Computed values

[MACE-MPA-0 (machine-learned potential)] Mg2AsI (R3m), -3% uniaxial strain along [11-20] (remark: without LO-TO splitting): top zone-centre optical mode = 339 cm^-1
[PBE] SnSi₂Ge₃ (I4̄m2), biaxially strained by +1.5% in the (001) plane (remark: without LO-TO splitting): top zone-centre optical mode = 368 cm^-1
[PET-OMat-S (machine-learned potential)] TiMoMn₂ (Fm3̄m) (remark: without LO-TO splitting): top zone-centre optical mode = 274 cm^-1
[PET-OMAD-S (machine-learned potential)] InGaAlP₃ (P3m1), uniaxial strain ε = -0.75% along [11̄00] (remark: without LO-TO splitting): top zone-centre optical mode = 427 cm^-1
[r2SCAN+D3(BJ)] NbCl₅ (niobium pentachloride) (P2₁/c) (remark: without LO-TO splitting): top zone-centre optical mode = 446 cm^-1
[CHGNet 0.3.0 (machine-learned potential)] La₂RuAlO₆ (P4/mmm) (remark: without LO-TO splitting): top zone-centre optical mode = 789 cm^-1
[PET-OMAD-S (machine-learned potential)] K₄P₃Br₃ (Cm) (remark: without LO-TO splitting): top zone-centre optical mode = 813 cm^-1
[MACE-MPA-0+D3(BJ) (machine-learned potential)] TiF₂Br₂ (Cmmm), +1.6% biaxial strain in (010), no Poisson relaxation (remark: without LO-TO splitting): top zone-centre optical mode = 347 cm^-1
[SCAN] In2PAs (P-4m2) (remark: doubtful: the result may have an error that comes from the set-up or the analysis; without LO-TO splitting): top zone-centre optical mode = 309 cm^-1
[MACE-MPA-0 (machine-learned potential)] WNbMo₂ (Fm3̄m) (remark: without LO-TO splitting): top zone-centre optical mode = 237 cm^-1
[optB88-vdW] CuCl (cuprous chloride) (P4/nmm) (remark: without LO-TO splitting): top zone-centre optical mode = 235 cm^-1 [experiment: CuCl (F-43m): highest zone-centre phonon 173 cm⁻¹ (single crystal, 80 K, Raman)]
[PET-OMat-S (machine-learned potential)] Zr₂MoN₃ (P3̄m1) (remark: without LO-TO splitting): top zone-centre optical mode = 520 cm^-1